PET-OMAD-S (machine-learned potential) predicts that Ta2WN3 (P-6, #174) has a formation energy of -0.97 eV per atom.
PBEsol predicts that ordered Hg0.5Zn0.5Te (R-3m, #166) has a density of states within about 0.2 eV of the Fermi level of 0.570 states/eV per atom and a mean Fermi velocity of 6.738 10⁵ m/s.
PBE gives Al3As2Sb (P3m1, #156) (-3% isotropic strain within the (11-20) plane) a calculated smallest direct gap of 0.560 eV.
PBEsol+D3 predicts that orthorhombic MgGeN2 (Pna21, #33) (-2.25% isotropic strain within the (001) plane) has an electron effective mass of 0.25 electron masses.
PBEsol predicts that AuGaO3 (C2/c, #15) has an electron effective mass of 0.90 electron masses.
PET-OMat-S (machine-learned potential) gives Li2MnN2 (P-3m1) (+0.75% uniaxial strain along [1-100]) a lowest optical phonon at the zone centre (negative if imaginary) of 289.0 cm⁻¹.
PBE predicts that SiCO4 (C2221, #20) (at 5 gigapascals) has a hole mass (harmonic mean over directions) of 1.905 m_e.
r2SCAN predicts that Hf5ZrCN5 (Cm, #8) (-0.8% axial strain in the [001] direction) has a longest distance from Hf to its first shell of neighbours of 2.318 Å and a mean transverse strain of 0.208 %.
r2SCAN+rVV10 gives Y2Ge2Te5 (P3m1, #156) (P3m1 ordered phase, 36% dissimilar pairs) (remark: doubtful: it includes the strain energy of another functional's geometry) an energy relative to the P-3m1 order with 29% unlike pairs of 12.52 meV/atom.
PBEsol predicts that alpha′-Ag3In (Pm-3m, #221) (remark: without LO-TO splitting) has a highest zone-center phonon of 158 cm⁻¹.
SevenNet-0 (machine-learned potential) gives In2GaSb3 (Cc, #9) a bulk modulus of 37 GPa.
PET-MAD-S 1.6 (machine-learned potential) predicts that ordered CdSe0.5Te0.5 (P3m1, #156) has a lowest optical phonon at the zone centre (negative if imaginary) of 31.24 cm⁻¹.
mBJ predicts that ordered Zr0.5Ti0.5S2 (Cmmm, #65) has a calculated smallest direct gap of 0.423 eV.
PET-OMAD-S (machine-learned potential) predicts that Hf3Si3N8 (P31c, #159) (remark: without LO-TO splitting) has a highest zone-center phonon of 944 cm⁻¹.
GFN1-xTB (tight binding) predicts that α-Ga2O3 (R-3c, #167) has a bulk modulus of 138 GPa. In experiments on Ga2O3 (R-3c), the bulk modulus is 220 GPa (powder, synchrotron X-ray diffraction in a diamond-anvil cell).
PBE predicts that Na4RhO4 (I4/m) has a magnetic moment of 0.33 μB per atom.